Calculations on Mg3GeSe4 (I-42m) with HISS yield a calculated energy gap of 1.90 eV.
With DD-r2SCANH, we obtain for Sr2SnI6 (C2/m) a calculated energy gap of 3.82 eV.
With vdW-DF3-opt2, we obtain for hexagonal TaSi (P-6m2, no. 187) (at the lattice parameters of TaAs) a calculated energy gap of 0.00 eV.
Calculations on Y3GaInN5 (Imm2) with hybrid DFT (HSE06) yield a calculated energy gap of 1.68 eV.
Calculations on monoclinic AgSeO3 (P2_1/m, no. 11) (+4.5% equibiaxial strain in (001)) with hybrid DFT (HSE06) (remark: doubtful: two programs disagree under PBEsol) yield a calculated energy gap of 2.22 eV.
With DFT (PBEsol), we obtain for RbLi2BiBr3Cl3 (P1) (-0.5% biaxial strain in the (100) plane) a calculated energy gap of 3.49 eV.
Calculations on rhombohedral ordered ZnS0.75Te0.25 (R3m, no. 160) with PBE0 yield a calculated energy gap of 1.81 eV.
With hybrid DFT (HSE06), we obtain for Ti2W2CN3 (Pmm2) a calculated energy gap of 0.00 eV.
With HSE06+D3(BJ), we obtain for AlSeCl7 (P1) (at 6 GPa) a calculated energy gap of 4.00 eV.
Calculations on orthorhombic LaCuO3 (Ama2, no. 40) with DFT (PBEsol) yield a calculated energy gap of 0.94 eV.
With hybrid DFT (HSE06), we obtain for tetragonal NbCo2B2 (I4/mmm, no. 139) a calculated energy gap of 0.00 eV.
With hybrid DFT (HSE06), we obtain for orthorhombic K2MgH3F (Immm, no. 71) (P = 6 GPa) a calculated energy gap of 4.98 eV.
With PBEsol+DMFT, we obtain for cubic Ni2AuAg (Fm-3m, no. 225) (at the lattice parameters of Ni2AuSn) a calculated energy gap of 0.00 eV.
With r2SCAN+rVV10, we obtain for orthorhombic magnesium selenate (MgSeO4) (Cmcm, no. 63) (at the lattice parameters of MgMoO4) a calculated energy gap of 3.61 eV.
Calculations on Na2AgSb (Cmcm) with GW (G₀W₀@r2SCAN) yield a calculated energy gap of 1.00 eV.
With hybrid DFT (HSE06), we obtain for hexagonal Ti6PdSb2 (P-62m, no. 189) a calculated energy gap of 0.00 eV.
Calculations on Li5GaO4 (P2/m) (on the lattice of Li5InO4) with DD-r2SCANH yield a calculated energy gap of 6.23 eV.
With PBEsol+DMFT, we obtain for Cu2NiSiO4 (P2/m) (+1.6% uniaxial strain along [001], other dimensions held) a calculated energy gap of 1.91 eV.
Calculations on monoclinic Mg4NbVAs6 (Cm, no. 8) with OFR2 yield a calculated energy gap of 0.00 eV.
With hybrid DFT (HSE06), we obtain for ScCo3B2 (P6/mmm) (+3% uniaxial strain along [11-20]) a calculated energy gap of 0.00 eV.
Calculations on tetragonal Li2MgZnAs2 (P-4m2, no. 115) with hybrid DFT (HSE06) yield a calculated energy gap of 1.81 eV.
With TASK, we obtain for hexagonal BaAuSn (P6_3/mmc, no. 194) (+1.5% biaxial strain parallel to (11-20), zero out-of-plane strain) a calculated energy gap of 0.00 eV.
With HISS, we obtain for rhombohedral ordered InP0.6Sb0.4 (R3m, no. 160) a calculated energy gap of 0.31 eV.
Calculations on orthorhombic AgIn (Cmcm, no. 63) with OFR2 yield a calculated energy gap of 0.00 eV.
With r2SCAN+SOC, we obtain for CdZn4Se4Te (R3m) (+1.6% biaxial strain in the (11-20) plane) a calculated energy gap of 0.00 eV.
With WC, we obtain for monoclinic Cs4Pt2S2TeSe (Cm, no. 8) (P = 6 GPa) a calculated energy gap of 0.93 eV.
With N12-SX, we obtain for rhombohedral magnesium germanium nitride (MgGeN2) (R3m, no. 160) a calculated energy gap of 1.70 eV. Experiment gives MgGeN2 (Pna21) a band gap of 4.28 eV (film, optical transmittance).
With GW (G₀W₀@r2SCAN), we obtain for monoclinic ordered GeS0.5Se1.5 (Cm, no. 8) (-3.6% biaxial strain parallel to (001), zero out-of-plane strain) a calculated energy gap of 2.39 eV.
With hybrid DFT (HSE06), we obtain for CaCu2SiS4 (I-42m) (+1.6% uniaxial strain along [100], other dimensions held) a calculated energy gap of 3.03 eV.
Calculations on B1 tantalum carbide (uniaxial strain ε = +1.5% along [111]) with hybrid DFT (HSE06) yield a calculated energy gap of 0.00 eV.
With DD-RSH-CAM, we obtain for CaHN (I4mm) (on the lattice of SrHN) a calculated energy gap of 3.37 eV.
With hybrid DFT (HSE06), we obtain for monoclinic InAlSTe (Pm, no. 6) a calculated energy gap of 1.25 eV.